First-principles data

## trigonal AlBN₂ (space group P3m1), under uniaxial strain of -1.5% in the [1-100] direction
PBE+D4 results
volume per atom: 8.2 Å3/atom

## alpha-quartz SiO₂ (space group P3₁21), +3% equibiaxial strain in (0001)
non-SCC DFTB (tight binding) results
volume per atom: 13.0 Å3/atom
experiment: unstrained SiO2 (P3121): volume = 12.58 Å³/atom (diffraction)

## tetragonal GaAl₂N₃ (space group I-4m2)
PET-OMat-S (machine-learned potential) results
volume per atom: 11.0 Å3/atom

## tetragonal TlBiSe₂ (space group I4/mcm)
DFT-PBEsol results
volume per atom: 28.5 Å3/atom